First-principles data

Ga3AlN4 in Pm, -1.5% biaxial strain in the (001) plane | GFN1-xTB (tight binding) | average volume per atom: 12.5 Å³/atom
AgInW2O8 in P2/c, No. 13, -1.6% biaxial strain in the (001) plane | r²SCAN | average volume per atom: 12.4 Å³/atom [experiment: unstrained AgInW2O8 (P2/c): volume = 12.95 Å³/atom (diffraction)]
ScAgTe2 in R3m, No. 160 | GGA-PBEsol | average volume per atom: 28.0 Å³/atom
InAlBi2 in P-4m2, No. 115, +2.4% biaxial strain in the (001) plane | LDA | average volume per atom: 34.8 Å³/atom
RuPt in R-3m, +0.5% biaxial strain in the (0001) plane | TPSS | average volume per atom: 14.5 Å³/atom
Hf2TiS3Se3 in P3m1 | LDA | average volume per atom: 20.9 Å³/atom
B2 PdCu | MACE-MPA-0 (machine-learned potential) | average volume per atom: 13.8 Å³/atom [experiment: volume = 13.34 Å³/atom (diffraction)]
HfTi6C7 in R-3m, at 8 GPa | GGA-PBE | average volume per atom: 10.2 Å³/atom